VZr3C2N2 (#160)
functional: r²SCAN
density: 6.710 g/cc
mean nearest-neighbor separation: 2.231 angstrom
cell length a: 3.230 angstrom
lattice constant c: 30.96 angstrom
average Zr-site bond length (6 nearest neighbors): 2.299 angstrom

rutile (TiO2), uniaxial strain ε = +1% along [001]
functional: PW91
calculated energy gap: 1.85 eV
experimental value: unstrained TiO2 (rutile, P42/mnm): band gap = 3.0 eV (direct)

Mn3YBa2O7 (#47)
functional: PBE+U
net magnetization: 1.05 μ_B/atom

AlFe3O6 (#146), uniaxial strain ε = +0.8% along [0001]
functional: SevenNet-l3i5 (machine-learned potential)
elastic strain energy: 0.479 meV/atom
uniaxial stress (tension positive): 1.899 GPa

low-temperature Li3AsO4
functional: LDA
hole effective mass (harmonic mean over directions): 2.857 m_0

Cu3AsSe4 (I-42m), at 6 GPa
functional: LDA
average DOS within approximately ±0.2 eV of the Fermi level: 0.238 states/eV per atom

cubic SrRuO3 (Pm-3m)
functional: PBEsol
remark: doubtful
net magnetization: 0.30 μ_B/atom
experimental value: SrRuO3 (Pnma): saturation moment per atom = 0.32 μB

HfSiO4 (#115)
functional: MACE-MPA-0 (machine-learned potential)
remark: doubtful: it relaxed to a cell whose proportions differ from the given one's by over 8%
atomic volume: 10.7 Å³/atom
experimental value: HfSiO4 (I41/amd): volume = 10.73 Å³/atom (diffraction)

ZnCdGaAl3O8 (R3m), -1.5% biaxial strain in the (0001) plane
functional: r²SCAN
hole effective mass (harmonic mean over directions): 1.026 m_0

Co3Mn (#166), ε_biax = -1.5% in the (0001) plane, all other strains zero
functional: revPBE
net magnetization: 1.98 μ_B/atom
experimental value: unstrained Co0.75Mn0.25 (alloy, Fm-3m): saturation moment per atom = 0.5 μB (magnetisation)

AgHfTeSe (#160), under an applied pressure of 8 GPa
functional: LDA
average DOS within approximately ±0.2 eV of the Fermi level: 0.502 states/eV per atom
mean Fermi velocity ⟨vF⟩: 4.999 10⁵ m/s

AgKH2O2 (#6)
functional: PBE+D3(BJ)
remark: doubtful: it relaxed to a cell whose proportions differ from the given one's by over 8%
hole effective mass (harmonic mean over directions): 3.017 m_0

HfLa2CaO6 (#14)
functional: MACE-MPA-0 (machine-learned potential)
E_form: -3.59 eV/atom

ordered Mg0.75Zn0.25O (#123)
functional: PBE
atomic volume: 9.9 Å³/atom

Ga8Te3Se3S2 (Pm)
functional: PBE+D3
calculated minimum direct band gap: 0.590 eV

Ga2YLuO6 (#44)
functional: PBEsol
remark: doubtful
hole effective mass (harmonic mean over directions): 1.178 m_0